Simulation summary

KAgC2 (P4/mmm) / PBE0 (remark: without LO-TO splitting) / highest phonon wavenumber at q = 0 (without LO–TO splitting): 2055 cm-1 [measured: highest zone-centre phonon 1963 cm⁻¹ (Raman)]
InGa₃P₄ (#156), -3.6% biaxial strain in the (10-10) plane, other dimensions held / PBEsol (remark: without LO-TO splitting) / highest phonon wavenumber at q = 0 (without LO–TO splitting): 416 cm-1
AlBiO₃ (#12), +2% biaxial strain in the (001) plane, other dimensions held / PBEsol (remark: without LO-TO splitting) / highest phonon wavenumber at q = 0 (without LO–TO splitting): 620 cm-1
FeB-type HfSi, +1.5% biaxial strain in the (100) plane, other dimensions held / LAK / DOS near EF (about ±0.2 eV): 0.202 states/eV per atom
Ta₂AlC MAX phase (#194), -2% biaxial strain in the (11-20) plane / r2SCAN (remark: without LO-TO splitting) / highest phonon wavenumber at q = 0 (without LO–TO splitting): 703 cm-1
Al₄S₄TeSe (#8), -3% biaxial strain in the (100) plane / rVV10 / lowest optical phonon frequency at Γ (imaginary shown as negative): 37.57 cm-1
CsLuRuH₆ (#216) / HSEsol+SOC / calculated direct band gap: 2.958 eV
SrGaSi (Pmmm) / MACE-MPA-0 (machine-learned potential) / lowest optical phonon frequency at Γ (imaginary shown as negative): 32.62 cm-1